Computed values

At the r2SCAN+SOC level, In2Ga4P3Sb3 (Pmm2) shows a DOS within ~0.4 eV of EF of 0.028 states/eV per atom.

According to SevenNet-l3i5+D3(BJ) (machine-learned potential), Sn2GeSiO8 (P-1) has a G_VRH of 115.2 GPa, a modulus of elasticity (Hill average) of 290.4 GPa, a highest phonon frequency at q = 0 for the cell used in the calculation of 798.3 1/cm and a ΔH_mix relative to Ge3SiO8 (C2/m) and Sn3SiO8 (C2/m) of 15.00 meV/atom.

According to r²SCAN, a slab model of the (11-20) surface of CoPt (~8 Å thick ({110} of the parent cubic lattice), outermost Co replaced by Fe) has a total magnetic moment per atom of 1.38 μB per atom.

At the r²SCAN level, B4P3N (P-43m) shows a hole effective mass (harmonic mean over directions) of 0.268 m_e and a ΔH_mix relative to BN (F-43m) and BP (F-43m) of 367.6 meV/atom.

At the HSE level, Ba2ZrMnO6 (P4/mmm) (remark: not the ground state) shows a maximum local spin moment of 2.712 μB.

According to RPBE+D3, As substituting for Ge (site 3 of 7) in Sn5Ge11 (Pmm2) (4.55% As) has a DOS within ~0.4 eV of EF of 0.121 states/eV per atom.

According to r²SCAN, a neutral silicon vacancy defect (v_Si) (site 2 of 2) in GeSi3O8 (C2) (24 atoms/cell) has a total spin moment ms of the cell of 4 μB.

According to DFT-LDA, a neutral fluorine interstitial (F_i) in GaB2As3 (P3m1) (36-site supercell, all Δμ = 0 relative to the elemental phases) (remark: doubtful: it includes the strain energy of another functional's geometry) has a formation energy E_f of -2.82 eV.

At the rSCAN level, a neutral Cr vacancy in TiCrC2 (R-3m) (28-atom cell) shows a DOS within ~0.4 eV of EF of 0.469 states/eV per atom.

At the GGA-PBE level, a slab model of the (110) surface of CoAgAl2 (about 8 Å thick, orientation given in the ordered crystal's axes, with indium in place of the outermost aluminum) shows a computed energy band gap of 0.00 eV.

In the lab, TiC (Fm-3m) shows a volume of 10.13 Å³/atom (diffraction). According to MEAM (force field), rock-salt TiC (Fm-3m) has a cell volume per atom of 10.8 Å3/atom.

At the GGA-PBE level, the (010) facet of B2NAs (C2/m) (6.5 Å thick film) shows an electron affinity (EA) of 4.72 eV.

According to HSE06@PBE, the (010) surface of BaSe2 (C2/c) (12.0 Å film) has an electron affinity (EA) of 3.04 eV.

At the GGA-PBEsol level, the (110) facet of CsCl-type RuSi (Pm-3m) (16.5 Å thick film) shows a DOS within ~0.2 eV of EF of 0.310 states/eV per atom.

At the PBE+D3(BJ) level, an atomically thin sheet of Bi4Sb2Te9 (C2/m) (1L nanosheet) shows a mean nearest-neighbour (NN) spacing of 3.050 Å, a vertical distance between the top and bottom atoms of 7.631 Å, a unit-cell parameter a of 4.308 Å and a cell parameter along the b axis of 22.44 Å.

At the r²SCAN level, nitrogen-site carbon (C_N) in ScAlN2 (R-3m) (1/14 substitution) (remark: doubtful: it includes the strain energy of another functional's geometry) shows a ΔE_sub of 4.33 eV.